Task: estimate the LDA result for substitutional Sc on the vanadium site (Sc_V) in a sheet of VF4 (vanadium(IV) fluoride) (site fraction 1/4).
Answer: electron work function 7.88 eV

Task: estimate the r2SCAN result for Ba2SrPbHf4O12 (space group I4/mmm).
Answer: calculated density 8.645 g/cm3, mean nearest-neighbour (NN) spacing 2.233 Å, a 5.853 Å, lattice constant c 16.55 Å, average bond length from Sr to its 12 closest atoms 2.904 Å and average bond length from Pb to its 12 closest atoms 2.917 Å

Task: estimate the PBEsol result for Sn substituting for In in Mg5In (space group P-62m) (1 in 6) (remark: doubtful).
Answer: density of electronic states g(E) within roughly 0.4 eV on either side of the Fermi level 0.393 states/eV per atom

Q: What does r2SCAN give for substitutional Ta on the W site (TaW) (site 1 of 2) in Ti3W3Ir2 (space group #25) (with 16.7% tantalum)?
A: The a is 4.958 Å, the cell length b is 5.044 Å, the lattice constant c is 4.995 Å, the mean dopant-site bond length (CN = 14) is 2.919 Å and the ΔV/V (per-atom volumes) is 0.891 %.

Task: estimate the PBE result for the (010) surface of TaTiO4 (space group Cmmm) (6.8 Å film).
Answer: surface energy σ 0.39 J/m^2

Q: What does PBE give for ordered Ge1.5Sn1.5N4 (space group #5)?
A: The calculated density is 6.078 g/cm3, the mean nearest-neighbour (NN) spacing is 1.906 Å, the a is 10.11 Å, the cell length b is 7.253 Å, the lattice constant c is 7.070 Å and the lattice angle β of the conventional cell is 133.7 deg.

Task: estimate the PBEsol result for substitutional N on the O site (NO) (site 1 of 3) in PbTiO3 (lead(II) titanate) (space group #25) (+0.75% (100) epitaxial strain, dopant fraction 1/18).
Answer: substitution energy 4.96 eV

Task: estimate the PET-OMat-S (machine-learned potential) result for substitutional Au on the Cu site (AuCu) in L12 Cu3Pt (site fraction 1/24).
Answer: substitution energy 0.28 eV

Task: estimate the PBE+rVV10L result for a sheet of GaTaTe4 (space group P2/m) (2 layers).
Answer: electron work function 4.86 eV

Task: estimate the PBEsol result for Mg2AgLa (space group #225).
Answer: density of electronic states g(E) within roughly 0.4 eV on either side of the Fermi level 0.504 states/eV per atom, Hill shear modulus 18.20 GPa, E_VRH 48.64 GPa, elastic modulus C11 70.38 GPa, elastic modulus C12 39.17 GPa and elastic modulus C44 20.16 GPa

Q: What does PBE give for a (11-20) slab of ordered InAs0.75Sb0.25 (space group #156) (d_slab = 4.4 Å)?
A: The IP is 5.20 eV.

Task: estimate the LDA result for a (010) slab of ordered Ta0.5Nb0.5As2 (space group #8) (d_slab = 10.1 Å).
Answer: electron work function 4.77 eV

Q: What does PBE give for Zn substituting for Cu (16-fold site) in LuCu5 (space group F-43m) (1 in 20)?
A: The substitution energy is -0.30 eV.

Task: estimate the PET-MAD-S 1.6 (machine-learned potential) result for TiCu (space group #187).
Answer: elastic modulus C11 126.8 GPa, elastic modulus C12 166.0 GPa, elastic modulus C13 108.7 GPa, elastic modulus C33 243.4 GPa and elastic modulus C44 18.24 GPa

Experiment gives MoTe2 (P63/mmc) a smallest direct gap of 1.06 eV (roughly, as the A exciton's energy, at an unstated temperature, by spectroscopic ellipsometry, on exfoliated multilayer flakes).
Q: What does HSE06@PBE give for a sheet of 2H-MoTe2 (space group P63/mmc) (3 layers)?
A: The calculated minimum direct energy gap is 1.507 eV.

In the lab, CdTe (F-43m) shows an electron affinity of 4.28 eV (p-type).
Q: What does PBE+D3 give for a (10-10) slab of cinnabar cadmium(II) telluride (d_slab = 9.1 Å)?
A: The conduction band minimum below the vacuum level is 4.18 eV.

Q: What does PBEsol give for a (100) slab of MnFeNi2 (space group #119) (d_slab = 7.1 Å)?
A: The density of electronic states g(E) within roughly 0.2 eV on either side of the Fermi level is 1.010 states/eV per atom, the spin polarization near EF is -49.95 % and the max. atomic spin moment ms is 3.991 μ_B.

Q: What does PBE give for the (100) surface of Al6P3Sb2As (space group C2) (12.3 Å film)?
A: The IP is 5.22 eV.

Task: estimate the PBE result for a (110) slab of TaWMo2 (space group #225) (d_slab = 4.5 Å).
Answer: surface energy σ 2.83 J/m^2

Task: estimate the MACE-MPA-0 (machine-learned potential) result for Na8Ti3SnO12 (space group #5).
Answer: max. Γ phonon freq. (computed cell) 620.3 1/cm

Q: What does r2SCAN give for the (001) surface of NiSi (space group Pmmn) (14.0 Å film) (remark: doubtful: it includes the strain energy of another functional's geometry)?
A: The surface energy σ is 2.05 J/m^2.

Q: What does PBE give for Hf substituting for Zr in rock-salt ZrC (space group Fm-3m) (1 in 16)?
A: The density of electronic states g(E) within roughly 0.4 eV on either side of the Fermi level is 0.156 states/eV per atom.

Task: estimate the PET-MAD-S 1.6 (machine-learned potential) result for PdZnAl4 (space group #166) (remark: without LO-TO splitting).
Answer: highest phonon wavenumber at q = 0 (without LO–TO splitting) 303 1/cm

Task: estimate the SevenNet-0+D3(BJ) (machine-learned potential) result for a sheet of BiSbSe2Te (space group #160) (layer count 2).
Answer: energy of cleavage 0.47 J/m^2

Task: estimate the PBEsol result for VMo2GeSi5 (space group Cm).
Answer: a 11.98 Å, cell length b 4.508 Å, lattice constant c 4.539 Å, calculated density 6.302 g/cm3, mean nearest-neighbour (NN) spacing 2.565 Å and lattice angle β of the conventional cell 101.3 deg

Q: What does LDA give for ordered Sc2In0.5Ga0.5 (space group #187) (remark: doubtful)?
A: The density of electronic states g(E) within roughly 0.4 eV on either side of the Fermi level is 1.087 states/eV per atom.

Task: estimate the PBE0@PBE result for a (11-20) slab of CuPt-ordered InP0.5As0.5 (space group #160) (d_slab = 4.2 Å).
Answer: calculated minimum direct energy gap 3.019 eV

Q: What does r2SCAN give for YScTaNbO8 (space group #3)?
A: The hole effective mass mh* harmonically averaged over directions is 1.991 m₀.

Task: estimate the WC result for a sheet of 3R-molybdenum(IV) selenide (layer count 5) (remark: doubtful).
Answer: conduction band minimum below the vacuum level 4.01 eV

In the lab, Mo (Im-3m) shows a volume of 15.58 Å³/atom (diffraction).
Q: What does PBE give for body-centered cubic molybdenum?
A: The average volume per atom is 15.8 A^3/atom.

Q: What does PBEsol give for substitutional Bi on the Ge site (BiGe) in Si2CGe (space group #156) (site fraction 1/9)?
A: The substitution energy is 2.42 eV.

Q: What does PBE+D3(BJ) give for a (100) slab of tetragonal lanthanum oxide chloride (d_slab = 8.3 Å)?
A: The IP is 5.85 eV.